{"compound": "GaAlB₃N₅", "space_group": "R3m, No. 160", "method": "r2SCAN+D4", "remark": "without LO-TO splitting", "maximum zone-center phonon frequency (no LO-TO splitting) [cm⁻¹]": 1245}
{"compound": "TiNb₂", "space_group": "I4/mmm, No. 139", "method": "WC", "electronic DOS in a window of about ±0.2 eV centered on the Fermi energy [states/eV per atom]": 1.827, "average band velocity magnitude at EF [10⁵ m/s]": 3.142}
{"compound": "CaLaZnSbO₆", "space_group": "Cm, No. 8", "method": "GGA-PBEsol", "average Sb-site bond length (6 nearest neighbors) [Å]": 1.990}
{"compound": "SrNiZnGa", "space_group": "R3m, No. 160", "method": "r²SCAN", "electronic DOS in a window of about ±0.2 eV centered on the Fermi energy [states/eV per atom]": 0.533, "average band velocity magnitude at EF [10⁵ m/s]": 4.518}
{"compound": "Y₂In", "space_group": "P6₃/mmc, No. 194", "method": "vdW-DF3-opt2", "calculated band-gap energy [eV]": 0.00}
{"compound": "monoclinic scheelite VBiO₄", "method": "GGA-PBEsol", "minimum optical phonon frequency ω_min at the Γ point (imaginary modes negative) [cm⁻¹]": 69.74}
{"compound": "BaSr₂NiO₄", "space_group": "C2/c, No. 15", "method": "GGA-PBEsol", "bulk modulus K [GPa]": 87}
{"compound": "L12 CrPd3", "space_group": "Pm-3m", "system": "+2.25% shear strain between [110] and [001]", "method": "r²SCAN", "remark": "not the ground state", "electronic DOS in a window of about ±0.2 eV centered on the Fermi energy [states/eV per atom]": 1.361, "average band velocity magnitude at EF [10⁵ m/s]": 2.710, "degree of spin polarisation around EF [%]": 50.81, "largest local spin magnetic moment μ_spin [Bohr magnetons]": 3.438, "strain-induced change in total energy [meV per atom]": 1.935, "stress in shear [GPa]": 1.891}
{"compound": "TaRhAl", "space_group": "Imma, No. 74", "method": "GGA-PBEsol", "remark": "without LO-TO splitting", "maximum zone-center phonon frequency (no LO-TO splitting) [cm⁻¹]": 524}
{"compound": "β-MoGe2", "space_group": "I4/mmm", "system": "-3.6% uniaxial strain along [100]", "method": "GGA-PBEsol", "electronic DOS in a window of about ±0.2 eV centered on the Fermi energy [states/eV per atom]": 0.281, "average band velocity magnitude at EF [10⁵ m/s]": 4.230, "strain-induced change in total energy [meV per atom]": 17.94, "σ (uniaxial, tension positive) [GPa]": -10.79}
{"compound": "MgBi₄O₈", "space_group": "P1̄, No. 2", "system": "-2% biaxial strain parallel to (001)", "method": "HISS", "calculated band-gap energy [eV]": 2.74}
{"compound": "Nb4Pt", "space_group": "R-3m", "method": "GGA-PBEsol", "cell volume per atom [Å³/atom]": 16.9}
{"compound": "dicopper antimonide", "space_group": "P6₃/mmc, No. 194", "method": "HSE12s", "electronic DOS in a window of about ±0.2 eV centered on the Fermi energy [states/eV per atom]": 0.295}
{"compound": "tantalum diselenide", "space_group": "P6₃/mmc, No. 194", "method": "rev-vdW-DF2", "electronic DOS in a window of about ±0.2 eV centered on the Fermi energy [states/eV per atom]": 0.528}
{"compound": "Pb₄CGe₃", "space_group": "Amm2, No. 38", "method": "r²SCAN", "minimum optical phonon frequency ω_min at the Γ point (imaginary modes negative) [cm⁻¹]": 26.65}
{"compound": "ScAu₅", "space_group": "F4̄3m, No. 216", "method": "GGA-PBEsol", "bulk modulus K [GPa]": 150}
{"compound": "PtCu", "space_group": "P6₃/mmc, No. 194", "method": "HSE", "calculated band-gap energy [eV]": 0.00}
{"compound": "MgZrAuZn", "space_group": "F-43m", "method": "MS-PBEl", "formation energy [eV atom⁻¹]": -0.51}
{"compound": "NbIr3", "space_group": "Pm-3m", "method": "SCAN", "cell volume per atom [Å³/atom]": 14.4, "experimental value": "volume 14.72 Å³/atom (diffraction)"}
{"compound": "SrCuAs", "space_group": "P6₃/mmc, No. 194", "method": "PBEsol+D3(BJ)", "cell volume per atom [Å³/atom]": 20.7}
{"compound": "Ni₅Pb", "space_group": "R32, No. 155", "method": "MACE-MPA-0 (machine-learned potential)", "remark": "without LO-TO splitting", "maximum zone-center phonon frequency (no LO-TO splitting) [cm⁻¹]": 227}
{"compound": "trirutile MgBi₂O₆", "system": "+0.5% biaxial strain parallel to (001)", "method": "GGA-PBEsol", "strain-induced change in total energy [meV per atom]": 0.406, "⟨σ∥⟩ (tension positive) [GPa]": 1.006}
{"compound": "InAlAsSb", "space_group": "Pmm2, No. 25", "system": "-2.4% biaxial strain parallel to (100)", "method": "r2SCAN0", "calculated smallest valence-to-conduction band gap at the same k-point [eV]": 1.881}
{"compound": "ZnInAlO₄", "space_group": "Imma, No. 74", "method": "r²SCAN", "remark": "without LO-TO splitting", "maximum zone-center phonon frequency (no LO-TO splitting) [cm⁻¹]": 670}
{"compound": "Ca₂Cu₂SiGe", "space_group": "P6̄m2, No. 187", "method": "HSE", "remark": "doubtful: it relaxed to a cell whose proportions differ from the given one's by over 8%; without LO-TO splitting", "maximum zone-center phonon frequency (no LO-TO splitting) [cm⁻¹]": 312}
{"compound": "wurtzite cadmium selenide", "system": "at p = 8 GPa", "method": "DFT-LDA", "cell volume per atom [Å³/atom]": 24.4, "experimental value": "CdSe (P63mc) at ambient pressure: volume 28.05 Å³/atom (diffraction)"}
{"compound": "YCo₂P₂", "space_group": "I4/mmm, No. 139", "system": "-1.6% biaxial strain parallel to (100)", "method": "AM05", "electronic DOS in a window of about ±0.2 eV centered on the Fermi energy [states/eV per atom]": 0.546, "degree of spin polarisation around EF [%]": -16.86, "largest local spin magnetic moment μ_spin [Bohr magnetons]": 0.577}
{"compound": "TiSi₃C₄", "space_group": "P3m1, No. 156", "method": "PET-OMAD-S (machine-learned potential)", "cell volume per atom [Å³/atom]": 11.0}
{"compound": "PtNi₄Al₅", "space_group": "P4/mmm, No. 123", "method": "GGA-PBEsol", "electron-phonon resistivity at 300 K [micro-ohm cm]": 11.0}
{"compound": "Mg₂SSe", "space_group": "P4̄m2, No. 115", "method": "HSE03", "calculated smallest valence-to-conduction band gap at the same k-point [eV]": 3.639}
{"compound": "Au₄Ag₃", "space_group": "I4/mmm, No. 139", "method": "EAM (force field)", "remark": "without LO-TO splitting", "maximum zone-center phonon frequency (no LO-TO splitting) [cm⁻¹]": 152}
{"compound": "PbB₂O₃F₂", "space_group": "P31m, No. 157", "method": "BEEF-vdW", "cell volume per atom [Å³/atom]": 11.1}